Simulation summary

Q: What does MS-B86bl give for ScTe (scandium telluride) in P-6m2, #187?
A: The computed E_gap is 0.00 eV.

Q: What does DFT-HSE06 give for MgCdO2 in R3m (+2.4% biaxial strain in the (0001) plane)?
A: The computed E_gap is 2.18 eV.

Task: estimate the DFT-HSE06 result for BaSc2As2 in I4/mmm.
Answer: computed E_gap 0.00 eV

Q: What does DFT-r2SCAN give for Hf2ZrVN4 (hafnium zirconium vanadium nitride) in Pmmm, #47 (at the lattice parameters of Hf2ZrTiN4)?
A: The computed E_gap is 0.00 eV.

Q: What does DFT-HSE06 give for the Sc-Zr-Ru-Co compound ScZrRuCo in P4mm, #99 ((100) biaxial strain, ε = -2.4%)?
A: The computed E_gap is 0.00 eV.

Task: estimate the evGW@r²SCAN result for BaCu2SnS3Se in P1.
Answer: computed E_gap 2.12 eV
In experiments on BaCu2SnS3Se (P31), the band gap is 1.8 eV.

Q: What does DFT-HSE06 give for the Ti-Mg compound Ti2Mg in I4/mmm, #139?
A: The computed E_gap is 0.00 eV.

Task: estimate the LAK result for Zn2LaSi2 in P4/mmm.
Answer: computed E_gap 0.00 eV

Task: estimate the PBEsol+U result for ordered Cd0.25Zn0.75O in R-3m, #166.
Answer: computed E_gap 0.90 eV
Measurements on Cd0.25Zn0.75O (alloy, P63mc) find a band gap of 2.46 eV (film, near-band-edge luminescence).

Q: What does TPSSh give for Be2Sn2P3Bi in C2, #5?
A: The computed E_gap is 0.67 eV.

Task: estimate the DFT (LDA) result for ScCuSnS3 (scandium copper tin sulfide) in Cmc2_1, #36.
Answer: computed E_gap 1.10 eV

Task: estimate the DFT-PBEsol result for Ba3Lu4O9 (barium lutetium oxide) in R3, #146 ((10-10) biaxial strain, ε = +2.4%).
Answer: computed E_gap 3.32 eV
In experiments on unstrained Ba3Lu4O9 (R3), the band gap is 5.64 eV (powder, diffuse reflectance).

Task: estimate the DFT-r2SCAN result for the La-Zr-Bi-Pb compound La4Zr4Bi3Pb in I4mm, #107.
Answer: computed E_gap 0.00 eV

Q: What does DFT-HSE06 give for Mn2FeHf3Sb6 (manganese iron hafnium antimonide) in P-31m, #162?
A: The computed E_gap is 0.00 eV.

Task: estimate the CAM-B3LYP result for B3 BeTe (-2.25% axial strain in the [110] direction).
Answer: computed E_gap 5.28 eV
In experiments on unstrained BeTe (F-43m), the band gap is 2.8 eV.

Q: What does r²SCAN+SOC give for LaLiSTe in R-3m, #166 ((10-10) biaxial strain, ε = -0.75%)?
A: The computed E_gap is 2.27 eV.